Calculated properties

1. monoclinic ZnAs₂ in P2₁/c: MS2 lattice constant a 9.200 Å, lattice constant b 7.652 Å, lattice constant c 7.970 Å, cell angle β 102.49 degrees; vs experimental value: a = 9.287, b = 7.691, c = 8.01 Å (X-ray diffraction, on the paper's own axes)
2. monoclinic Ag₃VO₄ in C2/c: HSEsol theoretical least direct gap 2.46 eV
3. cubic NdIr₂ in Fd-3m: r²SCAN0 lattice constant a 7.602 Å; vs experimental value: a = 7.605 Å (C15 Cu2Mg type)
4. CaC2-type LaC₂: r²SCAN+D4 volume 17 Å³/atom; vs experimental value: volume 16.95 Å³/atom (diffraction)
5. B1 NbC: hybrid DFT (HSE06) isotropic shear modulus 234 GPa, isotropic Young's modulus 568 GPa, isotropic Poisson's ratio 0.215, elastic constant C11 740 GPa, elastic constant C12 128 GPa, elastic constant C13 128 GPa; vs experimental value: shear modulus 188 GPa (B1, 300 K), Young's modulus 580 GPa, Poisson's ratio 0.21 (fcc), C11 620 GPa (rock salt, single crystal), C12 200 GPa (rock salt, single crystal)
6. cubic CeRh₃ in Pm-3m: BEEF-vdW lattice constant a 4.091 Å; vs experimental value: a = 4.015 Å (polycrystal, powder X-ray diffraction)
7. orthorhombic EuBiW₂O₉ in Pnma: r²SCAN+rVV10 lattice constant a 32.206 Å, lattice constant b 5.638 Å, lattice constant c 3.977 Å; vs experimental value: a = 32.295, b = 5.652, c = 3.985 Å (293 K, diffraction, on the paper's own axes)
8. filled skutterudite PrFe₄P₁₂: LAK (remark: 4f moments left out) net moment 0.0 μB/atom
9. rhombohedral InF₃ in R-3c: DFT (LDA) energy of formation -2.7 eV/atom; vs experimental value: formation enthalpy -1189 kJ/mol
10. monoclinic YCd₄O(BO₃)₃ in Cm: r²SCAN0 volume 12 Å³/atom; vs experimental value: volume 11.94 Å³/atom (293 K, diffraction)
11. zinc-blende BeSe, on the r2SCAN structure: G0W0@HSE06 theoretical band gap 4.4 eV; vs experimental value: band gap 4.2 eV
12. monoclinic MoOCl₂ in C2/m: r²SCAN+D4 spin moment of Mo 0.34 μB